Simulation summary

[r²SCAN+U] zinc tungsten oxide ZnW₂O₆ in Pmn2₁: largest atomic moment = 0.41 μB, magnetisation = 0.00 T, lead of parallel spins over the best other order = -35 meV per magnetic atom
[r²SCAN+U] NiS₃O₉ in Cc: largest atomic moment = 1.74 μB, magnetisation = 0.00 T, lead of parallel spins over the best other order = -2 meV per magnetic atom
[r2SCAN] barium lutetium oxide Ba₃Lu₂O₇ in I4/mmm (remark: the magnetic order is undecided): largest atomic moment = 0.30 μB, magnetisation = 0.12 T, size of the spin polarisation at Fermi level = 90 %, lead of parallel spins over the best other order = 3 meV per magnetic atom
[r2SCAN] titanium gold antimonide Ti₆AuSb in Pm-3 (remark: the magnetic order is undecided): largest atomic moment = 0.21 μB, magnetisation = 0.00 T, size of the spin polarisation at Fermi level = 0.00 %, lead of parallel spins over the best other order = -1 meV per magnetic atom
[r²SCAN+U] Cs2VF5 in Pnma: largest atomic moment = 1.51 μB, magnetisation = 0.00 T, lead of parallel spins over the best other order = -6 meV per magnetic atom
[r2SCAN] scandium manganese aluminum germanide ScMn₆AlGe₅ in P-6m2: largest atomic moment = 3.05 μB, magnetisation = 0.00 T, size of the spin polarisation at Fermi level = 0.00 %, lead of parallel spins over the best other order = -8 meV per magnetic atom
[r2SCAN] sodium nickel oxide Na₅Ni₉O₁₆ in P2/m: largest atomic moment = 1.56 μB, magnetisation = 0.20 T, size of the spin polarisation at Fermi level = 80 %, lead of parallel spins over the best other order = -66 meV per magnetic atom
[r2SCAN] Co8Zn in I4/mmm: largest atomic moment = 1.91 μB, magnetisation = 1.67 T, size of the spin polarisation at Fermi level = 61 %, lead of parallel spins over the best other order = 190 meV per magnetic atom
[r²SCAN+U] Li3Cu(CO3)(PO4) in P21/m: largest atomic moment = 0.72 μB, magnetisation = 0.00 T, lead of parallel spins over the best other order = -11 meV per magnetic atom
[r²SCAN+U] potassium lithium iron oxide KLi₂FeO₃ in Cmcm: largest atomic moment = 3.65 μB, magnetisation = 0.00 T, lead of parallel spins over the best other order = -157 meV per magnetic atom
[r2SCAN] A15 V3Ge in Pm-3n (remark: the magnetic order is undecided): largest atomic moment = 0.12 μB, magnetisation = 0.11 T, size of the spin polarisation at Fermi level = 33 %, lead of parallel spins over the best other order = 1 meV per magnetic atom
[r2SCAN] strontium iron oxide Sr₃Fe₂O₅ in Immm: largest atomic moment = 3.30 μB, magnetisation = 0.00 T, lead of parallel spins over the best other order = -121 meV per magnetic atom; vs measured: ordered moment 2.76 μB (for Fe, 1.4 K, neutron powder diffraction)
[r2SCAN] GdNi₂Ga intermetallic in Pnma (remark: the magnetic order is undecided): largest atomic moment = 7.06 μB, magnetisation = 1.30 T, size of the spin polarisation at Fermi level = 6 %, lead of parallel spins over the best other order = 3 meV per magnetic atom
[r²SCAN+U] tetrahedral LiFeO₂: largest atomic moment = 3.71 μB, magnetisation = 0.00 T, lead of parallel spins over the best other order = -252 meV per magnetic atom; vs measured: LiFeO2 (tetragonal, I41/amd): ordered moment 4.5 μB (for Fe, 77 K)
[r2SCAN] μ-phase Ta₇Fe₆: largest atomic moment = 2.29 μB, magnetisation = 0.00 T, size of the spin polarisation at Fermi level = 0.00 %, lead of parallel spins over the best other order = -43 meV per magnetic atom
[r2SCAN] barium lanthanum iron oxide Ba₂LaFe₃O₉ in P-3m1: largest atomic moment = 3.60 μB, magnetisation = 0.00 T, lead of parallel spins over the best other order = -63 meV per magnetic atom
[r2SCAN] tantalum iron germanide Ta₂Fe₃Ge in P6₃/mmc: largest atomic moment = 2.28 μB, magnetisation = 0.00 T, size of the spin polarisation at Fermi level = 0.00 %, lead of parallel spins over the best other order = -17 meV per magnetic atom
[r²SCAN+U] sodium chromium fluoride NaCrF₄ in P2₁/c: largest atomic moment = 2.35 μB, magnetisation = 0.00 T, lead of parallel spins over the best other order = -3 meV per magnetic atom
[r2SCAN] vanadium aluminum germanide V₆AlGe in Pm-3 (remark: the magnetic order is undecided): largest atomic moment = 0.29 μB, magnetisation = 0.26 T, size of the spin polarisation at Fermi level = 25 %, lead of parallel spins over the best other order = 0.0 meV per magnetic atom
[r2SCAN] chromium tantalum sulfide CrTa₂S₆ in P-31m: largest atomic moment = 3.07 μB, magnetisation = 0.27 T, size of the spin polarisation at Fermi level = 100 %, lead of parallel spins over the best other order = 36 meV per magnetic atom
[HSE06] CaCr₃O(PO₄)₃ in P2₁/m (remark: the magnetic order is undecided): largest atomic moment = 2.46 μB, magnetisation = 0.00 T, lead of parallel spins over the best other order = -2 meV per magnetic atom
[r2SCAN] titanium gallium antimonide Ti₁₀Ga₃Sb₃ in Fmm2: largest atomic moment = 0.38 μB, magnetisation = 0.00 T, size of the spin polarisation at Fermi level = 0.00 %, lead of parallel spins over the best other order = -11 meV per magnetic atom
[r²SCAN+U] lanthanum magnesium molybdenum oxide La₄MgMo₂O₁₂ in P-1: largest atomic moment = 0.50 μB, magnetisation = 0.00 T, lead of parallel spins over the best other order = -1.9 meV per magnetic atom
[HSE06] ferropseudobrookite (FeTi₂O₅): largest atomic moment = 3.41 μB, magnetisation = 0.00 T, lead of parallel spins over the best other order = -15 meV per magnetic atom
[r²SCAN+U] manganese titanium oxide MnTiO₃ in Pnma: largest atomic moment = 4.18 μB, magnetisation = 0.00 T, lead of parallel spins over the best other order = -19 meV per magnetic atom; vs measured: MnTiO3 (I, R-3): ordered moment 4.55 μB (for Mn, neutron diffraction)
[r2SCAN] barium vanadium oxide Ba₂VO₄ in P2₁/c (remark: the magnetic order is undecided): largest atomic moment = 0.67 μB, magnetisation = 0.10 T, lead of parallel spins over the best other order = 0.0 meV per magnetic atom
[r²SCAN+U] Nb2MoO6 in P2/c (remark: the magnetic order is undecided): largest atomic moment = 1.80 μB, magnetisation = 0.00 T, lead of parallel spins over the best other order = -1 meV per magnetic atom
[r2SCAN] La3Ir3O11 in Pn-3 (remark: the magnetic order is undecided): largest atomic moment = 0.44 μB, magnetisation = 0.03 T, size of the spin polarisation at Fermi level = 41 %, lead of parallel spins over the best other order = -12 meV per magnetic atom
[HSEsol] WMoO4 in P-1: largest atomic moment = 0.96 μB, magnetisation = 0.00 T
[r2SCAN] PdPt3 in I4/mmm: largest atomic moment = 0.45 μB, magnetisation = 0.28 T, size of the spin polarisation at Fermi level = 25 %, lead of parallel spins over the best other order = 4.4 meV per magnetic atom
[r²SCAN+U] GdMo2SbO9 in C2/c (remark: the magnetic order is undecided): largest atomic moment = 6.89 μB, magnetisation = 0.39 T, lead of parallel spins over the best other order = 0.0 meV per magnetic atom
[r2SCAN] cementite (Fe₃C): largest atomic moment = 2.45 μB, magnetisation = 2.11 T, size of the spin polarisation at Fermi level = 42 %, lead of parallel spins over the best other order = 130 meV per magnetic atom; vs measured: saturation magnetisation 1.495 T